Calculated properties

compound	symmetry	system	expt.	functional	remark	result
Al3As5In3P	P3m1, No. 156	-1.5% biaxial strain parallel to (0001)	-	LDA	-	cell parameter a 4.042 Å; unit-cell parameter c 20.31 Å; theoretical density 4.802 g/cm^3; avg. NN distance rNN 2.462 Å; shortest In–neighbor distance in the first coordination shell 2.545 Å; longest In bond length in the first coordination shell 2.607 Å
Ge5Si3	Cm, No. 8	+0.5% biaxial strain parallel to (001)	-	r2SCAN	-	cell parameter a 14.72 Å; b 3.950 Å; unit-cell parameter c 6.793 Å; theoretical density 4.255 g/cm^3; avg. NN distance rNN 2.404 Å; shortest Si–neighbor distance in the first coordination shell 2.390 Å
AlGa5N5P	Cm, No. 8	+1% axial strain in the [010] direction	-	PBE	-	cell parameter a 12.24 Å; b 3.351 Å; unit-cell parameter c 7.907 Å; theoretical density 5.081 g/cm^3; avg. NN distance rNN 1.992 Å; shortest N–neighbor distance in the first coordination shell 1.938 Å
Cr2Cu4La	I4/mcm, No. 140	-	-	PBE	-	cell parameter a 7.795 Å; unit-cell parameter c 7.757 Å
LuNbSe6	Pm, No. 6	at a pressure of 4 GPa	-	PBE+D3(BJ)	-	cell parameter a 5.195 Å; b 3.491 Å; unit-cell parameter c 9.139 Å; theoretical density 7.515 g/cm^3; avg. NN distance rNN 2.588 Å; shortest Se–neighbor distance in the first coordination shell 2.441 Å
TiTaNbRu3	Pmm2	-0.75% biaxial strain in the (001) plane	-	PBEsol	-	cell parameter a 3.026 Å; b 6.049 Å; unit-cell parameter c 9.810 Å; theoretical density 11.56 g/cm^3; avg. NN distance rNN 2.649 Å; shortest Ta–neighbor distance in the first coordination shell 2.634 Å
Ge3Ni2Pt2Si	Pm, No. 6	+1% biaxial strain parallel to (001)	-	PBEsol	-	cell parameter a 5.493 Å; b 3.592 Å; unit-cell parameter c 5.870 Å; theoretical density 10.80 g/cm^3; avg. NN distance rNN 2.369 Å; shortest Ni–neighbor distance in the first coordination shell 2.267 Å
HfMoN2	P-6, No. 174	-	-	PBEsol	-	cell parameter a 5.213 Å; unit-cell parameter c 5.786 Å; theoretical density 11.06 g/cm^3; avg. NN distance rNN 2.081 Å
ZrTi7N4	Amm2	-2% uniaxial strain along [001]	-	PBE	-	cell parameter a 6.173 Å; b 7.038 Å; unit-cell parameter c 7.037 Å; theoretical density 5.240 g/cm^3; avg. NN distance rNN 2.067 Å; shortest Ti–neighbor distance in the first coordination shell 2.008 Å
As2CCa3Ti	P-6m2, No. 187	at a pressure of 4 GPa	-	PBE	not the ground state	cell parameter a 3.709 Å; unit-cell parameter c 12.78 Å; theoretical density 3.597 g/cm^3; avg. NN distance rNN 2.574 Å; shortest Ca–neighbor distance in the first coordination shell 2.600 Å; longest Ca bond length in the first coordination shell 2.906 Å
Ta2O5	I4/mmm	at 1.5 GPa	Ta2O5 (orthorhombic) at ambient pressure: density 8 g/cm³	PBE	-	cell parameter a 5.286 Å; unit-cell parameter c 9.562 Å; theoretical density 5.493 g/cm^3; avg. NN distance rNN 1.916 Å; shortest Ta–neighbor distance in the first coordination shell 1.892 Å; longest Ta bond length in the first coordination shell 1.934 Å
O4RuV	P21/c, No. 14	-2% biaxial strain parallel to (001)	-	PBEsol	-	cell parameter a 4.689 Å; b 4.673 Å; unit-cell parameter c 4.869 Å; theoretical density 6.724 g/cm^3; avg. NN distance rNN 1.912 Å; shortest Ru–neighbor distance in the first coordination shell 1.948 Å
GeHf4O16SiSn2	P-4m2, No. 115	+0.8% axial strain in the [110] direction	-	r2SCAN	-	cell parameter a 6.697 Å; unit-cell parameter c 6.455 Å; theoretical density 7.504 g/cm^3; avg. NN distance rNN 1.858 Å; shortest Ge–neighbor distance in the first coordination shell 1.757 Å; longest Ge bond length in the first coordination shell 1.757 Å
AlB2-type B2Hf	-	+0.8% biaxial strain parallel to (0001)	unstrained B2Hf (P6/mmm): density 11.19 g/cm³; unstrained B2Hf (ZrB2 type, hexagonal, P6/mmm): a = 3.141, c = 3.47 Å (X-ray diffraction)	PBEsol	-	cell parameter a 3.151 Å; unit-cell parameter c 3.434 Å; theoretical density 11.25 g/cm^3; avg. NN distance rNN 2.047 Å; shortest B–neighbor distance in the first coordination shell 1.819 Å; longest B bond length in the first coordination shell 1.819 Å
Cu2LiNaSe2	P4mm, No. 99	+3% axial strain in the [001] direction	-	PBEsol	-	cell parameter a 3.889 Å; unit-cell parameter c 6.982 Å; theoretical density 4.952 g/cm^3; avg. NN distance rNN 2.607 Å; shortest Li–neighbor distance in the first coordination shell 2.770 Å; mean transverse strain ε_trans -0.625 %
Zr2GeSiO8	I-4	-3% biaxial strain in the (001) plane	-	PBEsol	-	cell parameter a 4.654 Å; unit-cell parameter c 10.80 Å; theoretical density 5.835 g/cm^3; avg. NN distance rNN 1.761 Å; shortest O–neighbor distance in the first coordination shell 1.644 Å; longest O bond length in the first coordination shell 1.748 Å
CaCrO5Si	C2/c, No. 15	-	-	PBE+U	-	cell parameter a 6.605 Å; b 8.738 Å; unit-cell parameter c 6.992 Å; angle between the a and c axes of the conventional cell 114.4 °
GeSiSn2	P-4m2, No. 115	-1% axial strain in the [110] direction	-	r2SCAN	-	cell parameter a 4.281 Å; unit-cell parameter c 6.070 Å; theoretical density 5.047 g/cm^3; avg. NN distance rNN 2.617 Å; shortest Si–neighbor distance in the first coordination shell 2.609 Å; longest Si bond length in the first coordination shell 2.609 Å
Cd2Mg3Se6Zn	P1, No. 1	Cm ordered phase, 50% dissimilar pairs	-	PBEsol	-	cell parameter a 4.201 Å; b 8.037 Å; unit-cell parameter c 9.983 Å; theoretical density 4.428 g/cm^3; avg. NN distance rNN 2.537 Å
PtS2	P-3m1, No. 164	-	a = 3.54, c = 5.02 Å (CdI2 type (C6)), density 7.66 g/cm³ (298 K)	PBE+D3(BJ)	-	cell parameter a 3.579 Å; unit-cell parameter c 4.668 Å; theoretical density 8.312 g/cm^3; avg. NN distance rNN 2.392 Å; shortest Pt–neighbor distance in the first coordination shell 2.392 Å; longest Pt bond length in the first coordination shell 2.392 Å
NbTa	P4/mmm, No. 123	-	-	PBE	-	cell parameter a 2.760 Å; unit-cell parameter c 4.855 Å; theoretical density 12.29 g/cm^3; avg. NN distance rNN 2.760 Å
Co6Er3Si2	Im-3m, No. 229	-	-	PBE	-	cell parameter a 8.671 Å
NbO4V	Pmn21, No. 31	-	-	PBEsol	-	cell parameter a 2.982 Å; b 9.366 Å; unit-cell parameter c 4.674 Å; theoretical density 5.287 g/cm^3; avg. NN distance rNN 1.917 Å; shortest Nb–neighbor distance in the first coordination shell 1.864 Å
Hg2Zn2SeSTe2	P3m1	-	-	PBEsol	-	cell parameter a 4.264 Å; unit-cell parameter c 13.95 Å; theoretical density 6.792 g/cm^3; avg. NN distance rNN 2.499 Å
O9PbSr2Ti3	P4/mmm, No. 123	-	-	r2SCAN	-	cell parameter a 3.921 Å; unit-cell parameter c 11.77 Å; theoretical density 6.146 g/cm^3; avg. NN distance rNN 2.119 Å; shortest Ti–neighbor distance in the first coordination shell 1.952 Å; longest Ti bond length in the first coordination shell 1.979 Å
Al8SSe3Te4	P3m1, No. 156	-2.4% biaxial strain parallel to (0001)	-	r2SCAN+D3(BJ)	-	cell parameter a 3.797 Å; unit-cell parameter c 34.02 Å; theoretical density 3.892 g/cm^3; avg. NN distance rNN 2.509 Å; shortest Te–neighbor distance in the first coordination shell 2.599 Å; longest Te bond length in the first coordination shell 2.600 Å
S4V3	C2/m, No. 12	without spin polarization	S4V3 (C2/m): a = 12.638, b = 3.294, c = 5.878 Å (single crystal, single-crystal X-ray diffraction, on the paper's own axes)	PBE	-	cell parameter a 12.62 Å; b 3.176 Å; unit-cell parameter c 5.852 Å; theoretical density 4.394 g/cm^3; avg. NN distance rNN 2.347 Å
AgAl2Co	P4/mmm, No. 123	-	-	PBEsol	-	cell parameter a 2.854 Å; unit-cell parameter c 6.686 Å; theoretical density 6.733 g/cm^3; avg. NN distance rNN 2.540 Å
GeSi14Sn	P-42m, No. 111	-	-	LDA	-	cell parameter a 5.484 Å; unit-cell parameter c 10.96 Å; theoretical density 2.945 g/cm^3; avg. NN distance rNN 2.361 Å
O8Si3Zr	Fmm2, No. 42	-	-	r2SCAN	-	cell parameter a 5.447 Å; b 12.93 Å; unit-cell parameter c 13.95 Å; theoretical density 2.052 g/cm^3; avg. NN distance rNN 1.638 Å
NbS2Se2Ta	P3m1, No. 156	+3% biaxial strain parallel to (0001)	-	PBE+D3(BJ)	-	cell parameter a 3.463 Å; unit-cell parameter c 12.05 Å; theoretical density 6.576 g/cm^3; avg. NN distance rNN 2.527 Å; shortest S–neighbor distance in the first coordination shell 2.473 Å; longest S bond length in the first coordination shell 2.481 Å
GaIn2S2Te2	Pm, No. 6	+3% axial strain in the [100] direction	-	PBE+D3(BJ)	-	cell parameter a 7.593 Å; b 4.049 Å; unit-cell parameter c 13.07 Å; theoretical density 5.119 g/cm^3; avg. NN distance rNN 2.588 Å; shortest Ga–neighbor distance in the first coordination shell 2.276 Å